Computed values

We ran PBEsol on Mg3PbS4 [Pm-3m] and found that its E_form is -1.11 eV atom⁻¹.
We ran PBE on rock-salt NaF [Fm-3m] and found that its theoretical smallest direct gap is 6.115 eV. In experiments on it, the band gap is 11.5 eV (approximate).
When zincblende CdS is calculated with PBE, the volume per atom is 26.0 Å³ per atom. In experiments on CdS (F-43m), the volume is 24.81 Å³/atom (diffraction).
We ran LDA on YLiS2 [R-3m, No. 166] and found that its VRH shear modulus G is 35.14 GPa, its Hill-averaged Young's modulus is 87.55 GPa, its elastic modulus C11 is 128.0 GPa, its elastic modulus C12 is 35.94 GPa and its elastic modulus C13 is 29.09 GPa.